DFT-r2SCAN gives tetragonal Ba₂CuO₂F₂ (I4/mmm) a formation energy of -2.8 eV per atom.
DFT-PBE predicts that orthorhombic Pd₅Sn₃ (Cmcm) has a formation energy of -0.5 eV per atom.
r2SCAN+rVV10 gives KBiTe2 (R-3m) a shear modulus of 18 GPa and an elastic modulus (E) of 44 GPa.
r2SCAN+rVV10 predicts that monoclinic Ge(TeO₃)₂ (P2₁/c) has a cell volume per atom of 15 Å³ per atom. As measured, Ge(TeO3)2 (P21/c) has a volume of 14.81 Å³/atom (293 K, diffraction).